Calculated properties

PBE+U gives Fe2VO5 (space group C2/c) a stabilization energy of the best altermagnetic state over the best non-altermagnetic state of 60.1 meV per magnetic atom, an avg. altermagnetic splitting ΔE_avg of 0.111 eV and a maximum altermagnetic spin splitting of 0.44 eV.

r2SCAN+U gives triclinic NiFeO3 (space group P-1, No. 2) a formation energy of -1.27 eV per atom.

DFT-r2SCAN predicts that rhombohedral LaOsN3 (space group R-3c, No. 167) has a calculated energy band gap of 0.00 eV.

DFT-r2SCAN gives monoclinic NaLaMgTeO6 (space group P21/m, No. 11) a ρ of 5.61 g cm⁻³, an energy above the convex hull of competing phases of -14 meV atom⁻¹ and an E_coh of 5.02 eV per atom.

DFT-r2SCAN predicts that orthorhombic KBiTi2O6 (space group Pmm2, No. 25) has a formation energy of -2.68 eV per atom.

Experimentally, SbSI (Pnma) has a volume of 29.73 Å³/atom (diffraction). DFT-r2SCAN gives cubic SbSI (space group F-43m, No. 216) a volume per atom of 36.0 Å3/atom.

r2SCANh gives ZrNF (space group P21/c) a net spin moment of 0.00 μ_B/atom.

DFT-r2SCAN gives thortveitite-type Cr2P2O7 a maximum on-site magnetic moment of 3.09 μ_B, a magnetisation μ_0M of 0.00 T and an energy advantage of parallel spin alignment over the best alternative arrangement of -9 meV per magnetic atom.

DFT-HSE06 gives Li2ThO3 (space group Cmmm) a calculated minimum direct band gap of 5.03 eV.

PBEsol+U+V (U and V by linear response) gives monoclinic Ca2MnCl6 (space group C2/m, No. 12) (element: Mn) a maximum local magnetic moment (PBEsol+U+V) of 4.50 μ_B.

rev-vdW-DF2 predicts that Cs2Ta3I6Cl3 (space group C2/m) has a ρ of 5.45 g cm⁻³ and an energy above the convex hull of competing phases of 20 meV atom⁻¹.

DFT-r2SCAN predicts that Ca4MnO5 (space group R-3m) has a volume per atom of 13.1 Å3/atom.

r2SCAN+U predicts that rhombohedral Zn2Cr3O8 (space group R-3m, No. 166) has a formation energy of -1.91 eV per atom.

DFT-r2SCAN gives rhombohedral Mg5Au6Sn9 (space group R3m, No. 160) a volume per atom of 24.1 Å3/atom.

r2SCAN+U predicts that monoclinic Cr3MoO8 (space group C2/m, No. 12) has a formation energy of -2.14 eV per atom.

DFT-HSE06 predicts that Ra2HfWO6 (space group I4/mmm) has a calculated energy band gap of 0.48 eV.